Computed values

According to r2SCAN meta-GGA, Ge substituting for In (site 1 of 2) in trigonal Ga$_2$InN$_3$ (space group P3m1) (1 in 6) (remark: doubtful) has a ΔE$_{sub}$ of -0.46 eV.

At the HSE06 hybrid DFT level, a (11-20) film of CaAl2Si2 (about 8 Å thick, with Sr for the outermost Ca) shows a calculated minimum direct band gap of 1.062 eV.

According to DFT (PBE), C substituting for Si (next to 3 Si and 1 Sn) in cubic ordered Sn$_{0.125}$Si$_{0.875}$ (space group P-43m) (1 in 28) has a ΔE$_{sub}$ of 1.42 eV.

At the r2SCAN+rVV10 level, Pb substituting for In in rhombohedral ScInO$_3$ (space group R3c) (1 in 8) shows a net spin magnetisation per cell of 1 μB and a largest atomic spin magnetic moment of 0.157 μB.

According to DFT (PBEsol), tetragonal CuTh$_2$ (space group I4/mcm) has a K$_0$ of 82 GPa.

At the DFT (PBE) level, the (001) surface of IrCo4 (space group C2/m) (10.7 Å film) shows a surface energy per unit area of 2.62 J m⁻².

At the PBE+D3 level, trigonal SiAl$_2$(10-10) (space group P-3m1) (17.2 Å film) shows an electronic DOS in a window of about ±0.2 eV centered on the Fermi energy of 0.381 states/eV per atom.

According to SevenNet-l3i5 (machine-learned potential), Se2SiO6 (space group P21/c) has a V/N of 13.8 Å3/atom.

At the PET-OMAD-S (machine-learned potential) level, trigonal AlInScN$_3$(11-20) (space group P3m1) (7.9 Å film) shows a surface energy per unit area of 2.23 J m⁻².

At the MACE-MPA-0 (machine-learned potential) level, LuBiV2O8 (space group I-4) shows a K$_0$ of 140 GPa.

According to PET-OMat-S (machine-learned potential), AgAl5 (space group P2/m) has a polycrystalline shear modulus in the Voigt-Reuss-Hill approximation of 20.10 GPa and a VRH Young's modulus of 55.69 GPa.

According to DFT (PBE), monoclinic ordered Zr$_{0.5}$Ti$_{0.5}$O$_2$ (space group C2) (remark: doubtful: it includes the strain energy of another functional's geometry) has a ΔH$_f$ of -3.19 eV per atom. Experimentally, ZrTiO4 (alloy, Pbcn) has a formation enthalpy of -2024 kJ/mol, or -3.496 eV/atom (298.15 K, oxide-melt solution calorimetry).